DFT results

Crystal, Space group, System, Theory, Remark, Result, lab value
CdAuF5, P-1, -, HSE06, -, formation energy -1.62 eV per atom, -
AlP, P63/mmc, -, LDA, without LO-TO splitting, highest zone-center phonon frequency 469 cm⁻¹, -
HfScIr2, P42/mmc, "ε_[100] = +2.4%, uniaxial", PBEsol, doubtful, energy relative to the unstrained cell -7.315 meV/atom, -
C4Cl6Ge2O4Ru, P21/c, at 1 GPa, r2SCAN+rVV10, doubtful, hole mass (harmonic mean over directions) 3.490 m_e, -
TlMnOSe, P4/nmm, -, PBEsol+U+SOC, -, "density of states within about 0.2 eV of the Fermi level 0.493 states/eV per atom; largest spin moment on one atom 4.351 μB; largest orbital moment on one atom, in size 0.015 μB", -
LuGa2Al4P7, Imm2, under 1 GPa, HSE06, -, computed smallest direct gap 1.986 eV, -
NaZn4As3, R-3m, "ε_[11-20] = -1.6%, uniaxial", r2SCAN, -, "energy relative to the unstrained cell 1.904 meV/atom; uniaxial stress, positive in tension -1.816 GPa", -
HfCo2NiGe2, P-4m2, -, MACE-MPA-0 (machine-learned potential), without LO-TO splitting, highest zone-center phonon frequency 223 cm⁻¹, -
CoNi4Au3, Cmmm, -, HSE06, doubtful: the cell isn't fully relaxed, computed band gap 0.00 eV, -
Ca4SnGeSe6, C2/m, -, LDA, -, volume 24.4 Å³ per atom, -
IrCo6Ag5, Cmmm, -, r2SCAN, -, volume 14.2 Å³ per atom, -
NbWMo2Rh2, Imm2, -, SevenNet-l3i5 (machine-learned potential), -, lowest optical phonon at the zone centre (negative if imaginary) -69.57 cm⁻¹, -
PAt3, R-3, on the lattice of AsAt3, r2SCAN+D3(BJ), -, bulk modulus 9 GPa, -
InBN2, P3m1, at the lattice parameters of GaBN2, PBEsol+SOC, -, computed smallest direct gap 1.522 eV, -
CoNi2Ge, P4/mmm, -, v2-sregTM, -, net magnetic moment 0.29 μB per atom, -
ZrTeFI, P1, -, HSE06+D3, -, volume 25.4 Å³ per atom, -
ZnHgSSe, P3m1, -, HSE06, -, computed band gap 1.30 eV, -
MnFeNi4Ga2, P4/mmm, "ε_[001] = +3%, uniaxial", HISS, doubtful: it relaxed to a cell whose proportions differ from the given one's by over 8%, net magnetic moment 1.17 μB per atom, -
RuGa, Immm, -, PBEsol, -, transverse speed of sound in a polycrystal 2.702 km/s; elastic Debye temperature 374.4 K, -
CaZrSeO6, P312, at the lattice parameters of CaZrTeO6, MS2, -, computed smallest direct gap 2.360 eV, -
Zr4Cr3C2N5, R3m, -, rMS-RPBEl, -, density of states within about 0.4 eV of the Fermi level 0.333 states/eV per atom; spin polarisation near the Fermi level 23.40 %; largest spin moment on one atom 2.616 μB, -
SiGe7, P-4m2, "ε_[001] = +1.5%, uniaxial", r2SCAN, -, "energy relative to the unstrained cell 1.569 meV/atom; uniaxial stress, positive in tension 1.728 GPa", -
C20H8S2, P21/c, under 3 GPa, HSE06+D3(BJ), -, volume 9.1 Å³ per atom, "C20H8S2 (P21/c) at ambient pressure: volume = 10.75 Å³/atom (173 K, diffraction)"
Zn5SeTe4, I-4, -, rSCAN, -, formation energy -0.61 eV per atom, -
C15 ZrCo2, Fd-3m, +1% biaxial strain in the (001) plane, r2SCAN, -, volume 13.5 Å³ per atom, unstrained ZrCo2 (Fd-3m): volume = 13.89 Å³/atom (diffraction)
MnGeF6, P-1, -, HSE06, -, mean electron effective mass 0.57 electron masses, -
Fe3Pt4In, Pmmm, -, PET-OMat-S (machine-learned potential), without LO-TO splitting, highest zone-center phonon frequency 215 cm⁻¹, -
Bi4As2S3, P-3m1, -, rVV10, -, formation energy -0.24 eV per atom, -
AgTlGeF6, F-43m, -, PET-MAD-S 1.6 (machine-learned potential), -, shear modulus (Hill average) 10.43 GPa; Young's modulus (Hill average) 29.23 GPa; elastic constant C11 74.39 GPa; elastic constant C12 36.73 GPa; elastic constant C44 6.87 GPa; Poisson's ratio (Hill average) 0.401, -
C2H18CdN2O12S2, P-1, under 1.5 GPa, rVV10, -, mean electron effective mass 0.81 electron masses, -
Ca2ScO3F, P4/nmm, -, PBEsol, doubtful, hole mass (harmonic mean over directions) 1.709 m_e, -
ZrV2WN2, P21/m, -, HSE06, -, computed band gap 0.00 eV, -